formula; space group; system; theory; remark; volume [Å³ per atom]; experimental value
Ca2In3MnS8; R-3m, no. 166; -; LDA; doubtful; 22.3; -
SnSc2Se2Te2; C2, no. 5; C2 site ordering; SevenNet-0+D3(BJ) (machine-learned potential); -; 27.7; -
ScMnGe; P4/nmm, no. 129; -; PBEsol; -; 16.1; -
Au7Cu; Fmmm, no. 69; -; r2SCAN+rVV10; -; 16.6; -
LiAgSr2Te2F2; P-4m2, no. 115; -; r2SCAN; -; 22.5; -
Ga4Bi3N; Pm-3m; -; PET-OMat-S (machine-learned potential); -; 24.5; -
CoAg3Au2Sn8; Pm, no. 6; -; PBEsol; -; 22.3; -
KNa2YCl6; R3, no. 146; biaxially strained by -3% in the (0001) plane; r2SCAN; -; 27.1; -
PdTeSe; P-3m1, no. 164; -; rVV10; -; 23.5; -
Mn2Ir3Ge; P-3m1; at 6 GPa; MACE-MPA-0 (machine-learned potential); -; 13.8; -
Ta5Mo2; C2/m, no. 12; -; MACE-MPA-0 (machine-learned potential); -; 17.4; -
Pb2HgS3; Immm, no. 71; -; PBEsol; -; 23.9; -
Ti3Pt3Ge2Si; Imm2, no. 44; -; PBEsol; -; 17.0; -
Sc3In3SnSe8; R-3m, no. 166; -; r2SCAN; -; 27.1; -
TiAl3-type TaPd3; -; +0.8% axial strain in the [100] direction; PBEsol; -; 15.0; unstrained TaPd3 (I4/mmm): volume 15.01 Å³/atom (diffraction)
Ti2Sn; P63/mmc, no. 194; biaxially strained by +1.2% in the (10-10) plane; PBEsol; -; 18.0; unstrained Ti2Sn (P63/mmc): volume 17.81 Å³/atom (diffraction)